Q: What does PET-OMat-S (machine-learned potential) give for Ba₂Mg₃Sb₂O₂ in No. 139 (remark: without LO-TO splitting)?
A: The maximum zone-center phonon frequency (no LO-TO splitting) is 343 cm^-1.

Task: estimate the SOGGA result for Ti₆ZnGa in No. 200 (remark: without LO-TO splitting).
Answer: maximum zone-center phonon frequency (no LO-TO splitting) 339 cm^-1

Q: What does PET-OMat-S (machine-learned potential) give for MnCo₃Ni₂ in No. 38 (remark: without LO-TO splitting)?
A: The maximum zone-center phonon frequency (no LO-TO splitting) is 284 cm^-1.

Q: What does DFT-HSE06 give for Pt₄Cd₃Al in No. 139 (remark: without LO-TO splitting)?
A: The maximum zone-center phonon frequency (no LO-TO splitting) is 247 cm^-1.

Task: estimate the EAM (force field) result for Fe₃Co₄ in No. 146 (remark: without LO-TO splitting).
Answer: maximum zone-center phonon frequency (no LO-TO splitting) 278 cm^-1

Q: What does PET-OMat-S (machine-learned potential) give for Pd6NiSn in P4/mmm (remark: without LO-TO splitting)?
A: The maximum zone-center phonon frequency (no LO-TO splitting) is 206 cm^-1.

Q: What does EAM (force field) give for Fe₃Pd₃Pt₂ in No. 47 (remark: without LO-TO splitting)?
A: The maximum zone-center phonon frequency (no LO-TO splitting) is 244 cm^-1.

Q: What does HSE06+D3 give for CO₂-III (+1.5% biaxial strain in the (010) plane) (remark: without LO-TO splitting)?
A: The maximum zone-center phonon frequency (no LO-TO splitting) is 2450 cm^-1.
Measurements on CO2 (alpha-CO2 (cubic), Pa-3) find a highest zone-centre phonon of 2344 cm⁻¹ (film, 65 K, infrared transmission spectroscopy).

Q: What does PET-OMat-S (machine-learned potential) give for Hf3Au3Zn3Al2Ga in P-1 (remark: without LO-TO splitting)?
A: The maximum zone-center phonon frequency (no LO-TO splitting) is 286 cm^-1.

Task: estimate the DFT-r2SCAN result for H₈Fe₃P₂O₁₂ in No. 14 (remark: without LO-TO splitting).
Answer: maximum zone-center phonon frequency (no LO-TO splitting) 3407 cm^-1

Task: estimate the DFT-PBEsol result for Co6PtGe4 in P3m1 (remark: without LO-TO splitting).
Answer: maximum zone-center phonon frequency (no LO-TO splitting) 322 cm^-1

Task: estimate the PET-OMAD-S (machine-learned potential) result for Ga2Al4N3As3 in Cm (remark: doubtful: this method may have relaxed the cell to another structure than the given one; without LO-TO splitting).
Answer: maximum zone-center phonon frequency (no LO-TO splitting) 691 cm^-1

Task: estimate the PET-OMat-S (machine-learned potential) result for NbRuO₄ in No. 65 (remark: without LO-TO splitting).
Answer: maximum zone-center phonon frequency (no LO-TO splitting) 645 cm^-1

Q: What does PET-OMAD-S (machine-learned potential) give for Sc₃BiSe₂ in No. 71 (remark: without LO-TO splitting)?
A: The maximum zone-center phonon frequency (no LO-TO splitting) is 270 cm^-1.

Task: estimate the MACE-MPA-0 (machine-learned potential) result for Zr2VMnGe2 in P-4m2 (remark: without LO-TO splitting).
Answer: maximum zone-center phonon frequency (no LO-TO splitting) 267 cm^-1

Q: What does MACE-MPA-0 (machine-learned potential) give for CoNiAs in No. 129 (remark: without LO-TO splitting)?
A: The maximum zone-center phonon frequency (no LO-TO splitting) is 305 cm^-1.